Simulation summary

TaP4 (P4/mmm) | AM05 | volume: 16.3 Å³/atom
CuPt-ordered GaInSb2 | PET-OMat-S (machine-learned potential) | volume: 33.3 Å³/atom
Ag3TlSe2 (C2/m, #12) | DFT-PBE | volume: 24.6 Å³/atom
C40 tantalum disilicide (P6422, #181) | SevenNet-0 (machine-learned potential) | volume: 14.7 Å³/atom; vs experiment: volume 14.47 Å³/atom (diffraction)
Pt2HfSe3S2Te (Cm, #8) | PBE+D3(BJ) | volume: 21.9 Å³/atom
cadmium(II) telluride | PBE+D3(BJ) | volume: 34.2 Å³/atom; vs experiment: volume 34.01 Å³/atom (diffraction)
Sn2Ti3Sb2 (C2/m, #12) | PET-OMat-S (machine-learned potential) | volume: 23.1 Å³/atom
Zn3MgCoO5 (Imm2, #44) | MACE-MPA-0 (machine-learned potential) | volume: 10.1 Å³/atom
RhLaSi3 (I4mm, #107) | DFT-PBEsol | volume: 17.6 Å³/atom
cubic NbSrO3 | SevenNet-0 (machine-learned potential) | volume: 13.7 Å³/atom; vs experiment: NbSrO3 (Pnma): volume 13.07 Å³/atom (diffraction)
AlN (P-6m2) | DFT (LDA) (remark: doubtful: it relaxed to a cell whose proportions differ from the given one's by over 8%) | volume: 11.1 Å³/atom; vs experiment: AlN (P63mc): volume 10.43 Å³/atom (diffraction)
PdRh (P-6m2, #187) | PET-OMat-S (machine-learned potential) | volume: 14.7 Å³/atom
AlGaF6 (P4/mmm) | DFT-PBEsol | volume: 13.0 Å³/atom
HfZrO4 (P21/m) | MACE-MPA-0+D3(BJ) (machine-learned potential) | volume: 11.3 Å³/atom
Ni2CoTi3GeSi2 (Pm, #6) | MACE-MPA-0 (machine-learned potential) | volume: 13.4 Å³/atom
TiZr2HfO8 (Cmm2, #35) | DFT-PBEsol | volume: 12.0 Å³/atom